Calculated properties

Formula  Space group  observed  Functional  Remark  Maximum zone-center phonon frequency (no LO-TO splitting) [cm-1]
anatase TiO2  I41/amd  highest zone-centre phonon = 639 cm⁻¹ (anatase, powder, Raman)  optB86b-vdW  without LO-TO splitting  612
cubic SiP2O7  Pa-3  highest zone-centre phonon = 1234 cm⁻¹ (cubic, polycrystal, Ag mode, Raman spectroscopy)  optB88-vdW  without LO-TO splitting  1310
KEuGeS4  P21  -  vdW-DF3-opt2  without LO-TO splitting  396
zincblende BP  -  highest zone-centre phonon = 794 cm⁻¹ (zinc blende, 300 K, Raman scattering)  RPBE  without LO-TO splitting  791
Cs2HfF6  P-3m1  -  revPBE  without LO-TO splitting  542
corundum-type Cr2O3  -  -  optB88-vdW  without LO-TO splitting  630
Nd2Zr2O7  Fd-3m  -  optB88-vdW  without LO-TO splitting  737
TbPO4  I41/amd  highest zone-centre phonon = 1048 cm⁻¹ (295 K, micro-Raman)  r2SCANh  without LO-TO splitting  1073